DFT results

crystal & symmetry & system & functional & remark & V/N [A^3/atom] & expt. \\
\hline
P$_4$SeO$_7$ & P$\bar{1}$ & - & rev-vdW-DF2 & - & 15.7 & - \\
Sr$_2$Ba$_2$Se$_3$Te & Pmmm & (001) in-plane biaxial strain of +1% & hybrid DFT (HSE06) & - & 36.1 & - \\
Bi$_2$TeO$_6$ & Aea2 & - & PET-OMat-S (machine-learned potential) & - & 14.1 & - \\
Au2CuSn & P4/mmm & - & OFR2 & - & 17.1 & - \\
Cu$_4$AuY & F$\bar{4}$3m & - & DFT (PBEsol) & - & 14.4 & - \\
ZnHg$_2$Mg$_2$Te$_5$ & R3m & - & DFT (PBEsol) & - & 32.8 & - \\
Ta$_2$PbBaS$_6$ & P4/mmm & - & vdW-DF3-opt1 & - & 22.2 & - \\
CdMg & Pmma & - & DFT (LDA) & - & 19.6 & volume 21.31 Å³/atom (diffraction) \\
CuMg$_7$O$_8$ & R$\bar{3}$m & at a pressure of 10 GPa & MACE-MPA-0 (machine-learned potential) & - & 9.1 & - \\
Pb4SbAsBr2 & I-4m2 & +3% biaxial strain in the (001) plane & WC & - & 33.3 & - \\
Cu$_3$AuMg$_2$ & R$\bar{3}$m & - & DFT (r2SCAN) & - & 15.2 & - \\
Fe$_5$Si$_7$ & I4mm & (001) in-plane biaxial strain of -1% & SevenNet-l3i5 (machine-learned potential) & - & 12.5 & - \\
LaGa & Pm-3m & - & DFT (r2SCAN) & - & 26.8 & - \\
Ru$_7$Ni & P$\bar{6}$m2 & (10$\bar{1}$0) in-plane biaxial strain of -0.5% & DFT (PBEsol) & - & 12.9 & - \\
α-MoB2 & P6/mmm & +1.5% biaxial strain in the (11-20) plane & WC & - & 8.8 & unstrained MoB2 (P6/mmm): volume 8.27 Å³/atom (diffraction) \\
AlGaRh$_2$Fe$_2$Ti$_2$ & P$\bar{4}$m2 & - & DFT (PBEsol) & - & 12.8 & - \\
Ag$_7$Co & Fm$\bar{3}$m & - & MS1 & not the ground state & 16.3 & - \\
GaSrB$_2$O$_6$ & R$\bar{3}$ & - & MACE-MPA-0 (machine-learned potential) & - & 11.9 & - \\
Mg$_6$Mo & Fm$\bar{3}$m & - & EAM (force field) & - & 23.9 & - \\
Zn$_2$Hg$_4$S$_3$Te$_3$ & P3m1 & at a pressure of 3 GPa & SOGGA & - & 26.0 & - \\
Sc2S3 & R-3m & - & vdW-DF2 & - & 23.5 & - \\
LaBiO4 & C2/c & +1% uniaxial strain along [010] & hybrid DFT (HSE06) & - & 14.8 & - \\
Al$_2$Ga$_3$Zr$_3$ & Pmmm & (100) in-plane biaxial strain of +1.5% & PET-OMat-S (machine-learned potential) & - & 18.8 & - \\
La$_2$Na$_2$SbCl$_5$ & I4/mmm & - & r2SCAN+D3(BJ) & - & 33.7 & - \\
Mo$_3$NbTa$_2$ & I4/mmm & (001) in-plane biaxial strain of -1.5% & MACE-MPA-0 (machine-learned potential) & - & 16.6 & - \\
FeTi$_7$N$_2$ & Fm$\bar{3}$m & - & AM05 & not the ground state & 13.5 & - \\
FeCaSb$_2$ & P4/nmm & - & DFT (PBEsol) & - & 22.7 & - \\
Sn$_4$Ir$_4$MgLi & Pmm2 & (001) in-plane biaxial strain of +1.5% & DFT (PBEsol) & - & 18.5 & - \\
TaTi$_4$C$_5$ & I4/m & at a pressure of 10 GPa & r2SCAN+SOC & - & 10.0 & - \\
Li2PbO3 & Cmc21 & - & DFT (PBEsol) & - & 12.5 & - \\
CuCaO$_2$ & Cmmm & at a pressure of 16 GPa & MACE-MPA-0 (machine-learned potential) & - & 10.8 & - \\
Mo$_7$Mn & P4/mmm & - & DFT (r2SCAN) & - & 15.4 & - \\